DFT results

Sm2Mn3Sb4S12 [C2/m]; HSE06 (remark: 4f moments left out); spin moment at the Mn site: 4.36 μB
Pb2MnO4 [P-421c]; revPBE; spin moment at the Mn site: 2.41 μB
spinel ZnMn2O4; SCAN; spin moment at the Mn site: 3.20 μB
monoclinic BiMnO3 [C2/c]; revPBE+D3; spin moment at the Mn site: 3.48 μB; vs experiment: BiMnO3 (monoclinic perovskite, C2): ordered moment 3.2 μB (for Mn, 20 K, neutron powder diffraction)
α-MnS [Fm-3m]; vdW-DF-cx; spin moment at the Mn site: 3.28 μB; vs experiment: ordered moment 5 μB (α, for Mn, 4.2 K)
half-Heusler MnIrSn; revPBE+D3; spin moment at the Mn site: 3.46 μB
alpha-MnMoO4; r2SCANh; spin moment at the Mn site: 4.15 μB
MnSO4 [Cmcm]; MS2; spin moment at the Mn site: 4.17 μB; vs experiment: ordered moment 4.8 μB (orthorhombic, for Mn, 4.2 K)
crednerite (CuMnO2); optB86b-vdW; spin moment at the Mn site: 3.09 μB; vs experiment: ordered moment 3.03 μB (for Mn, 4 K, neutron powder diffraction)
BaMnF4 [Cmc2_1]; PBE; spin moment at the Mn site: 4.11 μB; vs experiment: ordered moment 4.8 μB (for Mn, neutron diffraction)
thortveitite-type Mn2P2O7 [C2/m]; RPBE; spin moment at the Mn site: 4.20 μB
Mn3Sn [P6_3/mmc]; revPBE+D3; spin moment at the Mn site: 2.47 μB; vs experiment: ordered moment 2.54 μB (single crystal, for Mn, single-crystal neutron diffraction at 300 K)
tetragonal Mn2Sb [P4/nmm]; PBE+U; spin moment at the Mn site: 4.62 μB; vs experiment: ordered moment 3.87 μB (Cu2Sb type, for Mn, Mn II site)
MnBr2 [P-3m1]; optB88-vdW; spin moment at the Mn site: 4.38 μB; vs experiment: ordered moment 5 μB (trigonal, for Mn, 1.35 K)
hexagonal MnAs; vdW-DF-cx; spin moment at the Mn site: 2.49 μB; spin moment at the As site: 0.09 μB; vs experiment: ordered moment 3.5 μB (NiAs type, powder, for Mn, 130 K, magnetic form factor extrapolated to zero scattering vector, neutron diffraction), ordered moment 0.23 μB (NiAs type, for As, antiparallel to Mn moment, ferromagnetic state, neutron diffraction)
full-Heusler Ru2MnSi; RPBE; spin moment at the Mn site: 3.02 μB
BaMn2As2 [I4/mmm]; rev-vdW-DF2; spin moment at the Mn site: 3.26 μB; vs experiment: ordered moment 3.88 μB (tetragonal ThCr2Si2-type, for Mn, 10 K, neutron powder diffraction)
L21 Mn2VAl; BLYP; spin moment at the Mn site: 1.39 μB; spin moment at the V site: 0.76 μB; vs experiment: ordered moment 1.5 μB (L21, for Mn, 298 K, neutron powder diffraction), ordered moment 0.9 μB (for V, by neutron diffraction)
Mn2ZnAs2 [P-3m1]; optB88-vdW; spin moment at the Mn site: 3.22 μB
scacchite (MnCl2) [R-3m]; optB88-vdW; spin moment at the Mn site: 4.34 μB
SrMn2As2 [P-3m1]; AM05; spin moment at the Mn site: 3.27 μB; vs experiment: ordered moment 3.6 μB (trigonal CaAl2Si2-type, for Mn, neutron diffraction)
La4Cu6MnS10 [P-1]; rev-vdW-DF2; spin moment at the Mn site: 4.13 μB
MnSiO3 [P2_1/c]; optB88-vdW; spin moment at the Mn site: 4.08 μB
MnAl2O4 spinel [Fd-3m]; r2SCAN+D4; spin moment at the Mn site: 3.94 μB; vs experiment: ordered moment 3.58 μB (spinel, for Mn, 4.2 K, tetrahedral site, inversion 0.042, not corrected for inversion, neutron diffraction)